Simulation summary

crystal, space group, case, theory, remark, result, experiment
AsIO5, Cc, -, r²SCAN, -, bulk elastic modulus 37 GPa, -
Ruddlesden–Popper Sr3Ti2O7, I4/mmm, -, HSE06, -, theoretical bandgap 3.44 eV, "band gap 3.44 eV (powder, 295 K, diffuse reflectance)"
Cu2ZnSiTe2Se2, C2, carriers: holes, "HSE06 with spin-orbit coupling where it matters, at 300 K", -, density of states effective mass of holes calculated with the HSE06 hybrid functional 0.42 m₀, -
BaMgSbF, P4/nmm, -, r²SCAN, -, elastic shear modulus 25 GPa; Young's modulus 64 GPa, -
ScInS3, Cmc21, -, G0W0 with the Bethe-Salpeter equation (from r2SCAN), -, lowest direct excitonic transition energy from G₀W₀ and the Bethe–Salpeter equation 3.16 eV; theoretical exciton binding energy included in the optical gap 0.26 eV, -
TiSnO4, P21212, -, HSE06, -, theoretical minimum direct band gap 4.23 eV; theoretical electronic band gap Eg with SOC included 4.15 eV; calculated density 5.83 g/cm³; energy relative to competing phases 57 meV per atom, -
CeCuIn, P-62m, (10-11) surface, r²SCAN, -, surface energy σ 1.13 J m-2, -
Rb2NbF6, P-3m1, -, HSE06, -, theoretical minimum direct band gap 2.44 eV; theoretical electronic band gap Eg with SOC included 2.37 eV, -
Be7TlSn8As16, I-4, -, r²SCAN, -, bulk elastic modulus 62 GPa, -
Zr3Cd4(001) surface, I4/mmm, -, r²SCAN, -, surface energy σ 0.93 J m-2, -
TiTaC2(10-14) surface, R-3m, -, r²SCAN, "on (10−14), N next to Ta, H to C and Ta", activation barrier Ea for NH3(ads) dissociation calculated with the r2SCAN functional 1.12 eV; dissociative adsorption barrier of gas-phase NH3 (r2SCAN) 0.27 eV; TS energy for NH3 bond scission calculated with the r2SCAN meta-GGA 0.271 eV, -
eta-carbide Nb4Ni2C, -, -, r²SCAN, -, elastic shear modulus 97 GPa; Young's modulus 253 GPa, -
AlSiTe, R-3m, -, r²SCAN, -, ΔEf -0.31 eV/atom, -
La2MgGeO6, P21/c, -, HSE06, -, total magnetic moment per atom 0.00 Bohr magnetons per atom, -
TlPaO3, Pm-3m, -, r²SCAN, -, elastic shear modulus 61 GPa; Young's modulus 161 GPa, -
LuBi3O6, R-3, -, r²SCAN, -, total magnetic moment per atom 0.00 Bohr magnetons per atom, -